Computed values

Compound & Symmetry & System & Functional & Remark & Electron effective mass [mₑ] & observed \\
\hline
Cd$_{4}$P$_{6}$ICl & C2, No. 5 & - & PBEsol+D3(BJ) & - & 0.30 & - \\
Ga$_{4}$SeS$_{3}$ & Cm, No. 8 & - & r2SCAN+rVV10 & doubtful & 0.25 & - \\
RbCsO$_{6}$Cl$_{2}$ & R3m, No. 160 & - & PBE & - & 1.71 & - \\
Ga2SeS & P3m1 & sheet, 2 layers & PBE+D3 & doubtful & 0.43 & - \\
AlIn$_{3}$P$_{3}$Sb & Aem2, No. 39 & - & PBEsol & doubtful: the gap is so narrow that the bands may be inverted & 0.06 & - \\
ZrCdO$_{3}$ & R32, No. 155 & - & PBE & - & 0.37 & - \\
MgSiO$_{3}$ & C2/m, No. 12 & - & PBEsol & - & 0.39 & - \\
AlInO$_{3}$ & Cm, No. 8 & - & r²SCAN & - & 0.29 & - \\
In$_{3}$P$_{2}$As & Imm2, No. 44 & - & revTPSS & - & 0.03 & - \\
2H-WTe$_{2}$ & P6$_{3}$/mmc, No. 194 & - & MS2 & - & 0.42 & - \\
MoSSe & C2/m, No. 12 & two-dimensional crystal, 2 layers thick & rev-vdW-DF2 & doubtful & 0.73 & - \\
Zn$_{3}$HgCdPbSe$_{6}$ & Cm, No. 8 & - & PBE & - & 0.29 & - \\
MoWS$_{2}$Te$_{2}$ & Cm, No. 8 & two-dimensional crystal, 3 layers thick & rev-vdW-DF2 & - & 0.51 & - \\
B$_{2}$NP & R3m, No. 160 & - & LDA & - & 0.40 & - \\
Sn4Se5S3 & Cm & sheet, 3 layers & LDA & doubtful & 0.32 & - \\
AgLiS & I4/mmm, No. 139 & - & PBE & - & 0.36 & - \\
Li$_{9}$P$_{2}$N & R-3m, No. 166 & - & LDA & - & 0.37 & - \\
Hg$_{2}$ZnCd$_{9}$S$_{12}$ & Cm, No. 8 & - & PBEsol & - & 0.10 & - \\
InS & P6$_{3}$/mmc, No. 194 & - & r2SCAN+rVV10 & - & 0.18 & InS (orthorhombic, Pnnm): electron mass 0.4 m_e \\
ZnCdMg$_{2}$SO$_{3}$ & Pm, No. 6 & - & LDA & - & 0.22 & - \\
HfTi3O8 & C222 & - & PBEsol & - & 0.66 & - \\
AgSbS3 & C2/m & - & MS2 & - & 0.27 & - \\
Mg$_{3}$SiGe$_{2}$N$_{6}$ & P31m, No. 157 & - & GLLB-SC & - & 0.24 & - \\
stibnite-type Bi$_{2}$S$_{3}$ & - & - & LDA & - & 0.48 & electron mass 0.76 m_e (polycrystal, 3.4e+19 carriers per cm³, 295 K) \\
CdI2-type GeI$_{2}$ & P-3m1, No. 164 & - & PBE & - & 0.29 & - \\
Al$_{2}$GaInO$_{6}$ & Cm, No. 8 & - & SCAN & - & 0.30 & - \\
Ga$_{2}$AlB$_{3}$N$_{3}$P$_{3}$ & P31m, No. 157 & - & PBE & - & 0.26 & - \\
InTe & R3m, No. 160 & - & r²SCAN & - & 0.24 & InTe (tetragonal, I4/mcm): electron mass 0.09 m_e \\
ZnCdCl$_{2}$Br$_{2}$ & Cm, No. 8 & two-dimensional crystal, 2 layers thick & SCAN & - & 0.36 & - \\
SnMg$_{2}$SiN$_{4}$ & I-4, No. 82 & - & r2SCAN+D3(BJ) & - & 0.27 & - \\
BiFe$_{4}$V$_{4}$As$_{3}$ & P-43m, No. 215 & - & r²SCAN & - & 0.61 & - \\
CdLi$_{6}$Cl$_{8}$ & Fm-3m, No. 225 & - & PBE & - & 0.49 & - \\